As measured, HgF2 (Fm-3m) has a volume of 14.17 Å³/atom (diffraction). Within PBE+D3(BJ), cubic HgF₂ (mercuric fluoride) (space group Fm3̄m) is found to have a volume of 14.7 A^3/atom.

Within r2SCAN, trigonal Ga2 N1 P1 (space group P3m1) (remark: without LO-TO splitting) is found to have a highest optical phonon frequency at Γ of 578 cm-1.

Measurements on Nd1 Rb1 Te2 (R-3m) find a volume of 38.70 Å³/atom (diffraction). rhombohedral Nd1 Rb1 Te2 (space group R3̄m) was studied in PBEsol, where its volume equals 38.0 A^3/atom.

Within HSE06@PBE, trigonal S2 Se2 Sn1 Zr1 (space group P3m1) is found to have a calculated energy band gap of 1.27 eV.

rhombohedral ordered Sc₀.₅In₀.₅N (space group R3̄m) was studied in PBE, where its electron effective mass equals 0.71 m0.

Within PBE, tetragonal CoO (cobalt(II) oxide) (space group I4̄m2) is found to have a magnetic moment per atom of 0.00 Bohr magnetons per atom.

orthorhombic MnSiN₂ (manganese silicon nitride) (space group Pna2₁) ((010) in-plane biaxial strain of +0.5%) was studied in r2SCAN, where its electron effective mass equals 2.76 m0.

monoclinic O8 Sc1 Ta2 Y1 (space group P2) was studied in r2SCAN, where its shortest bond length from O to its first coordination sphere equals 1.888 Å and its maximum distance from O to its first-shell neighbors equals 2.344 Å.

α-platinum dioxide (space group P3̄m1) ((0001) in-plane biaxial strain of +3.6%) was studied in LDA, where its elastic strain energy equals 40.35 meV/atom and its average in-plane stress (σ_xx + σ_yy)/2 (tensile > 0) equals 16.48 GPa.

Within r2SCAN, tetragonal Mo1 Nb2 Ru9 (space group P4/mmm) (4 GPa) is found to have a relative change in volume ΔV/V_0 of -1.300 %.

orthorhombic Al2 Mo3 V3 (space group Pmm2) was studied in r2SCAN, where its DOS within ~0.2 eV of E_F equals 0.919 states/eV per atom.

tetragonal O6 Pb1 Sn1 Sr2 (space group P4/mmm) was studied in SevenNet-0 (machine-learned potential), where its lowest zone-centre optic mode frequency (negative when imaginary) equals -85.38 cm-1.

Within LDA, tetragonal Cs2 F4 Pd1 (space group I4/mmm) (fixed Cs₂CuF₄ cell) is found to have a calculated energy band gap of 0.00 eV.

Within PBEsol, MgFe2O4 (space group I41/amd) (-2.4% uniaxial strain along [100]) is found to have a calculated energy band gap of 0.00 eV.

AuCuSnBi (space group P2/m) was studied in PBE, where its calculated energy band gap equals 0.00 eV.

rock-salt BaS (space group Fm-3m) (+1% biaxial strain in the (001) plane) was studied in PBEsol, where its harmonic mean of the directional hole effective masses equals 0.525 m0, its elastic strain energy equals 2.146 meV/atom and its average in-plane stress (σ_xx + σ_yy)/2 (tensile > 0) equals 1.083 GPa.

tetragonal Co6 Fe5 Ni1 Pt2 (space group P4mm) was studied in PBEsol, where its formation energy from the elements equals -0.04 eV per atom.

Within PBEsol, a two-dimensional structure of TlI (thallium iodide) (biaxial in-plane strain ε = +0.5%) is found to have a lowest zone-centre optic mode frequency (negative when imaginary) of 20.87 cm-1.

trigonal ordered SnS₀.₅SeTe₀.₅ (space group P3m1) (under biaxial strain of +2% in the (0001) plane, other dimensions fixed) was studied in PBE+D3(BJ), where its average nearest-neighbor distance equals 2.762 Å, its shortest bond length from S to its first coordination sphere equals 2.674 Å and its maximum distance from S to its first-shell neighbors equals 2.674 Å.

alpha-LiH₂N ([001]–[110] shear strain: +2.25%) was studied in PBE0@PBE, where its calculated smallest valence-to-conduction band gap at the same k-point equals 5.787 eV.

trigonal Co1 Cu1 Pt1 (space group P3m1) was studied in PBE, where its volume equals 13.2 A^3/atom.

Within PBE, tetragonal In2 Mn1 Sr1 (space group P4/nmm) is found to have a volume of 29.8 A^3/atom.

α-zirconium was studied in PET-MAD-S 1.6 (machine-learned potential) (remark: without LO-TO splitting), where its highest optical phonon frequency at Γ equals 155 cm-1.

Within vdW-DF2, alpha-sodium cobalt oxide (under uniaxial strain of +2.4% in the [11̄00] direction) is found to have a volume of 10.3 A^3/atom.